Computed values

[DFT (LDA)] AuCd (No. 194): volume = 20.7 Å³ per atom [experimental value: AuCd (Pm-3m): volume = 18.30 Å³/atom (diffraction)]
[DFT-PBE] CdPbS2 (No. 160) (remark: without LO-TO splitting): highest zone-center phonon frequency = 263 cm⁻¹
[DFT (LDA)] Ga2Na6Zn (No. 12), using the Na6ZnSn2 cell parameters: density of states within about 0.2 eV of the Fermi level = 0.523 states/eV per atom
[PET-OMat-S (machine-learned potential)] Al3As5BiGa3 (No. 156): shear modulus (Hill average) = 32.29 GPa, Young's modulus (Hill average) = 81.24 GPa, elastic constant C11 = 100.6 GPa, elastic constant C12 = 33.15 GPa, elastic constant C13 = 30.78 GPa, elastic constant C33 = 113.4 GPa
[DFT (r2SCAN)] ordered TiSi0.5Sn0.5 (No. 47) (remark: doubtful): mean Fermi velocity = 3.718 10⁵ m/s
[PET-MAD-S 1.6 (machine-learned potential)] orthorhombic distrontium silicide, biaxial ε∥ = -0.75%, (010) plane: volume = 33.0 Å³ per atom [experimental value: unstrained Sr2Si (Pnma): volume = 33.35 Å³/atom (diffraction)]
[DFT (r2SCAN)] Li2Mn3NiO8 (No. 166) (remark: not the ground state): largest spin moment on one atom = 2.573 μB [experimental value: LiNi0.5Mn1.5O4 (P4332): ordered moment = 2.8 μB (for Mn, at 5 K, by neutron diffraction, on a powder)]
[DFT (LDA)] AgHf2 (No. 139): density = 13.36 g/cm³, mean distance to the nearest neighbour = 2.939 Å, lattice constant a = 3.145 Å, mean distance from the Hf site to its 12 nearest neighbours = 3.025 Å
[MACE-MPA-0+D3(BJ) (machine-learned potential)] Bi3SbSe6 (No. 166) (remark: without LO-TO splitting): highest zone-center phonon frequency = 195 cm⁻¹
[DFT (r2SCAN)] Nb5MoC3B3 (P3m1): formation energy = -0.50 eV per atom
[DFT (r2SCAN)] ordered ZnS0.25Se0.5Te0.25 (No. 156), biaxial ε∥ = +0.8%, (0001) plane: hole mass (harmonic mean over directions) = 0.322 m_e, energy relative to the unstrained cell = 1.119 meV/atom, mean in-plane stress, positive in tension = 1.019 GPa
[PET-OMAD-S (machine-learned potential)] ordered TlCl0.8I0.2 (No. 123) (remark: without LO-TO splitting): highest zone-center phonon frequency = 170 cm⁻¹
[MACE-MPA-0 (machine-learned potential)] 4H-zinc(II) sulfide, P63mc symmetry prior to optimization: bulk modulus = 70 GPa [experimental value: ZnS (zincblende, F-43m): bulk modulus = 75 GPa]
[PET-OMat-S (machine-learned potential)] ordered Hf0.5Zr0.5N (No. 187): shear modulus (Hill average) = 140.7 GPa, Young's modulus (Hill average) = 352.5 GPa, elastic constant C11 = 450.7 GPa, elastic constant C12 = 143.1 GPa, elastic constant C13 = 117.3 GPa, elastic constant C33 = 479.6 GPa
[DFT-PBEsol] B2 ruthenium aluminide, biaxial ε∥ = +1.5%, (001) plane: density = 7.936 g/cm³, mean distance to the nearest neighbour = 2.592 Å, shortest distance from Ru to its first shell of neighbours = 2.592 Å, longest distance from Ru to its first shell of neighbours = 2.592 Å, strain normal to the (001) plane = -1.340 % [experimental value: unstrained RuAl (B2, Pm-3m): density = 7.95 g/cm³]
[DFT-PBEsol] kalsilite (AlKO4Si) (No. 173), biaxial ε∥ = -3%, (11-20) plane: energy relative to the unstrained cell = 13.79 meV/atom, mean in-plane stress, positive in tension = -4.925 GPa